A random substitutional alloy of SrHf0.875Zr0.125O3 (I4/mcm) was studied in DFT-r2SCAN (remark: The cell didn't keep the structure that is given, since the atoms of one kind of site moved 0.35 Å together, so its values are those of a distorted form), where its volume per atom equals 13.7 Å³ per atom.
Within DFT-r2SCAN, Zr6SiSb2 (P-62m) is found to have a volume per atom of 21.7 Å³ per atom.
Ba3SiO5 (I4/mcm) was studied in DFT-r2SCAN, where its volume per atom equals 16.7 Å³ per atom. Experiment gives it a volume of 16.62 Å³/atom (diffraction).
Within r2SCAN+rVV10, skippenite (Bi2TeSe2) (R-3m) is found to have a volume per atom of 30.9 Å³ per atom. When it is measured, the volume is 29.43 Å³/atom (diffraction).
Within DFT-r2SCAN, a random alloy of Ga0.75Al1.25O3 (C2/m) is found to have a volume per atom of 9.8 Å³ per atom.
Within r2SCAN+rVV10, a random alloy of In3Te2Se2 (R-3m) is found to have a volume per atom of 28.3 Å³ per atom.
Within r2SCAN+U, LuMoO4 (C2/c) is found to have a volume per atom of 11.7 Å³ per atom.
tetragonal U3Si was studied in DFT-r2SCAN, where its volume per atom equals 19.1 Å³ per atom. When U3Si (I4/mcm) is measured, the volume is 19.77 Å³/atom (diffraction).
Si2Te (Cmcm) was studied in r2SCAN+rVV10, where its volume per atom equals 25.9 Å³ per atom.
Within r2SCAN+rVV10, Au3F8 (P21/c) is found to have a volume per atom of 14.0 Å³ per atom. Experimentally, it has a volume of 14.71 Å³/atom (diffraction).
A random substitutional alloy of Mo0.733V0.267B (Cmcm) was studied in DFT-r2SCAN, where its volume per atom equals 10.0 Å³ per atom.
Within r2SCAN+rVV10, GaPoBr (P21/c) is found to have a volume per atom of 32.7 Å³ per atom.
Within r2SCAN+U, a random substitutional alloy of Y2Mo1.75Ti0.25O7 (I41/a) is found to have a volume per atom of 12.3 Å³ per atom.
Within r2SCAN+rVV10, Y8C3N (R-3m) is found to have a volume per atom of 22.3 Å³ per atom.
Within DFT-r2SCAN, a random substitutional alloy of Zr2.5Ti2.5Si3 (P63/mcm) is found to have a volume per atom of 17.4 Å³ per atom.
A random substitutional alloy of InP0.622As0.378 (F-43m) was studied in r2SCAN+rVV10, where its volume per atom equals 26.4 Å³ per atom.